Calculated properties

Within PBEsol, 8H-CSi ((11-20) in-plane biaxial strain of -0.8%) is found to have a harmonic mean of the directional hole effective masses of 0.600 m_e, an E_strained − E_unstrained of 2.663 meV per atom and an average in-plane stress (σ_xx + σ_yy)/2 (tensile > 0) of -4.449 GPa. As measured, unstrained CSi (α, hexagonal, P63mc) has a hole mass of 1 m_e.

Within mBEEF, Pd2SbSc in Fm-3m is found to have a formation energy from the elements of -0.96 eV atom⁻¹.

Within PBEsol, Fe3Pt4Si in I4/mmm is found to have a V/N of 13.5 Å³ per atom.

GaMn3 in P63/mmc was studied in PBEsol, where its computed E_g equals 0.00 eV. When GaMn3 (tetragonal DO22, I4/mmm) is measured, the band gap is 0 eV (a metal, no gap).

In4Ir in Im-3m was studied in MS-B86bl, where its V/N equals 24.3 Å³ per atom.

MgZnZr in P4/nmm (constrained to the MgZrAg lattice) was studied in r2SCAN, where its mean nearest-neighbour (NN) spacing equals 2.878 angstrom and its mean distance d_avg of the 12 nearest atoms from the Zn site equals 3.037 angstrom.

AgInTe2 in Amm2 was studied in r2SCAN, where its DOS near E_F (about ±0.4 eV) equals 0.169 states/eV per atom and its total-energy difference E − E(ordered I-42d) equals 67.66 meV per atom.

Within OFR2, rocksaline MgN2W is found to have a formation energy from the elements of -1.11 eV atom⁻¹.

Within HSE06, Ge2Sc in Cmcm ((001) in-plane biaxial strain of -0.8%) is found to have a V/N of 18.0 Å³ per atom.

Within HSE06, Mn2O3 in R-3 ((0001) in-plane biaxial strain of -2%) is found to have a max. atomic spin moment m_s of 4.671 μB. As measured, unstrained Mn2O3 (Pbca) has an ordered moment of 3.3 μB (for Mn, 2 K, neutron powder diffraction).

Ba2PbBr3I3 in P-6 was studied in r2SCAN, where its V/N equals 36.0 Å³ per atom.

Hf5Fe in C2/m was studied in vdW-DF-C09, where its DOS near E_F (about ±0.2 eV) equals 1.060 states/eV per atom.

Within PET-OMat-S+D3(BJ) (machine-learned potential), Al3In5P4Sb4 in R3m ((0001) in-plane biaxial strain of -0.8%) is found to have a V/N of 27.5 Å³ per atom.

Within RPA@r²SCAN, IrMo in R-3m is found to have a total energy with respect to the Pmma structure of 224.4 meV per atom.

C18H12Br4 in P-1 (under 2 GPa) was studied in rVV10, where its computed direct gap E_g,dir equals 1.074 eV.

rock-salt ORa was studied in PET-MAD-S 1.6 (machine-learned potential), where its longitudinal acoustic velocity (polycrystalline average) equals 3.179 km s⁻¹, its polycrystalline transverse sound velocity equals 1.607 km s⁻¹ and its θ_D^el equals 187.8 K.